Computed values

When cubic perovskite BaRuO3 (Pm-3m) is calculated with MS-B86bl, the density of states within about 0.2 eV of the Fermi energy is 0.319 states/eV per atom, the spin polarisation of the electronic states near the Fermi level is -41.31 % and the maximum local spin moment is 1.368 μB.
We ran DFT-PBEsol on Ga2Al6P6BiSb (Cm) (remark: doubtful: the average over energy may be far from the value at the Fermi level itself, and can even change the other way) and found that its density of states within about 0.4 eV of the Fermi energy is 0.123 states/eV per atom.
When caesium hexafluorosilicate (Cs$_2$SiF$_6$) (Fm-3m) (-2% (111) biaxial strain) is calculated with DFT-PBEsol, the calculated band-gap energy is 7.29 eV.
We ran DFT-HSE06 on SnPt$_6$Ta (P4/mmm) and found that its lowest optical-branch frequency at the BZ center (negative for an imaginary mode) is 63.53 cm⁻¹.
When CoNaCl$_3$ (Cmc2$_1$) is calculated with HSE06+D3(BJ), the maximum local spin moment is 2.653 μB.
When NbZrSr$_2$O$_6$ (I4/m) is calculated with TM, the density of states within about 0.2 eV of the Fermi energy is 0.243 states/eV per atom.
We ran DFT-r2SCAN on Ba2SiSSe3 (P21/m) and found that its calculated band-gap energy is 2.92 eV.
When TaCoIr (Pmm2) is calculated with mTASK, the density of states within about 0.4 eV of the Fermi energy is 0.508 states/eV per atom.
When Sc$_3$P$_2$Bi (P6$_3$/mmc) is calculated with M11-L (remark: doubtful: the average over energy may be far from the value at the Fermi level itself, and can even change the other way), the density of states within about 0.4 eV of the Fermi energy is 0.402 states/eV per atom.
When CrAgRb$_2$I$_6$ (P-3m1) (ferromagnetic order) is calculated with DFT-PBEsol, the average volume per atom is 37.9 A^3/atom.
We ran PET-OMat-S (machine-learned potential) on Mo$_7$Cr (P4/mmm) and found that its C44 is 91.20 GPa, its VRH Poisson's ratio is 0.307, its polycrystalline longitudinal elastic wave velocity v$_l$ is 6.268 km/s, its S-wave velocity of the polycrystalline material is 3.310 km/s and its Debye temperature from elastic wave velocities is 443.8 K.
We ran BEEF-vdW on 1T-tantalum disulphide and found that its average volume per atom is 21.1 A^3/atom. Experimentally, TaS2 (Fmm2) has a volume of 35.06 Å³/atom (diffraction).